Formula, Symmetry, Case, Functional, Remark, Result, experiment
Mg2GeSiAs4, I-4, -, DFT (PBEsol), -, bulk modulus 59 GPa, -
SrCaMgS3, C2/c, on the lattice of SrCaMgSe3, CAM-B3LYP, without LO-TO splitting, top optical phonon 268 cm-1, -
AlPO4, P21, "(001) biaxial strain, ε = -2.4%", DFT (PBEsol), -, calculated band gap 5.61 eV, unstrained AlPO4 (phase not stated): optical gap = 8.1 eV
WTeSe4, P2/m, -, vdW-DF3-opt2, -, volume 25.1 Å³/atom, -
In2Te5, I4/m, -, MVS, -, mean electron mass 0.36 m_e, -
Cs2Li2Cd2Te3Se, C2, -, DFT (r2SCAN), -, energy of formation -1.12 eV/atom, -
Nb3W5, Im-3m, -, PET-OMAD-S (machine-learned potential), -, bulk modulus 238 GPa, -
InGa4As5, R3m, -, mTASK, -, calculated smallest direct gap 0.941 eV, "Ga0.8In0.2As (alloy, F-43m): band gap = 1.13 eV (film, 300 K, direct; epitaxial single crystal on (100) GaAs, n = 1e17-1e18 cm-3, electroreflectance)"
TaRuIrCu, Pmmm, -, DFT (r2SCAN), -, volume 14.2 Å³/atom, -
CsGeH3, R3m, -, GW (G0W0@r2SCAN), -, calculated smallest direct gap 3.215 eV, -
AuAg, R-3m, -, DFT (PBEsol), -, "resistivity times mean free path, ρλ (in the basal plane) 8.204 10⁻¹⁶ Ω m²; resistivity times mean free path, ρλ (along c) 9.521 10⁻¹⁶ Ω m²", -
AlInV2O8, C2/m, -, PET-OMAD-S (machine-learned potential), -, shear modulus (Hill average) 51.64 GPa; Young's modulus (Hill average) 130.9 GPa; highest zone-centre vibration of the computed cell 948.1 cm⁻¹; energy of mixing from InVO4 and AlVO4 in the Cmcm structure -0.935 meV/atom; Poisson's ratio (Hill average) 0.268; longitudinal speed of sound in a polycrystal 6.200 km/s, -
SrBe2PAs, I4mm, -, SevenNet-0 (machine-learned potential), -, volume 17.5 Å³/atom, -
Ga2AlN2As, P3m1, pressurized to 2 GPa, r2SCAN+SOC, -, density of states within about 0.4 eV of the Fermi level 0.099 states/eV per atom, -
Mn3ZnS2Te2, Pm, sheared by +3.6% between the [001] and [010] axes, revPBE0, -, calculated band gap 2.89 eV, -
Ba2AuO2Cl, R-3m, +2% biaxial strain in the (11-20) plane, DFT (r2SCAN), -, lattice constant c 29.57 Å; density 5.623 g/cm³; mean distance to the nearest neighbour 2.419 Å; shortest distance from Cl to its first shell of neighbours 3.358 Å; longest distance from Cl to its first shell of neighbours 3.885 Å; strain normal to the (11-20) plane -1.953 %, -
GeSn3O8, Pmmm, -, TM, doubtful: it includes the strain energy of another functional's geometry, energy of formation -1.79 eV/atom, -
Sr2Ta2O7, Cmcm, pressurized to 15 GPa, DFT (r2SCAN), -, calculated smallest direct gap 3.295 eV, Sr2Ta2O7 (Cmcm) at ambient pressure: band gap = 4.6 eV (powder)
K2HgSe, Fm-3m, -, DFT (PBEsol), -, bulk modulus 21 GPa, -
CsRbSbF5, Amm2, -, DFT (r2SCAN), -, mean electronic relative permittivity 2.360; long-wavelength refractive index (mean over directions) 1.536, -
GeS2, P42/nmc, +3.6% shear strain between [100] and [001], HSE06+D3(BJ), -, calculated smallest direct gap 2.543 eV, -
NiCoO2, R-3m, "biaxially strained by +3.6% in the (0001) plane, cell otherwise fixed", rigid-ion Morse (force field), without LO-TO splitting, top optical phonon 785 cm-1, -
MgCd3S4, R3m, "(10-10) biaxial strain, ε = -1.5%", DFT (r2SCAN), -, lowest optical phonon at the zone centre (negative if imaginary) 32.60 cm⁻¹, -
Ni4Sn5Ge3, P-43m, uniaxial [001] strain of +1.6%, DFT-LDA, -, volume 17.7 Å³/atom, -
RuWCN, I41md, keeping the TiWCN lattice, DFT (PBEsol), -, density of states within about 0.2 eV of the Fermi level 0.878 states/eV per atom, -
Cd3S2Se, Immm, at 0.5 GPa, CHGNet 0.3.0 (machine-learned potential), -, volume 21.7 Å³/atom, -
NbCr3, Immm, -, WC, -, volume 12.9 Å³/atom, -
PtPdSi, F-43m, -, HSEsol, without LO-TO splitting, top optical phonon 333 cm-1, -
W6MoRh, Cmmm, -, DFT (r2SCAN), -, volume 15.6 Å³/atom, -
Y2S3, C2/c, -, r2SCAN+SOC, -, volume 25.9 Å³/atom, "Y2S3 (P21/m): volume = 23.57 Å³/atom (293 K, diffraction)"
Tl2HgSiSe4, I-42m, "(100) biaxial strain, ε = -1.5%", DFT (PBEsol), -, lowest optical phonon at the zone centre (negative if imaginary) 20.78 cm⁻¹, -
Zr2RhHg, P4/mmm, -, optB86b-vdW, doubtful: it relaxed to a cell whose proportions differ from the given one's by over 8%, lowest optical phonon at the zone centre (negative if imaginary) 78.68 cm⁻¹, -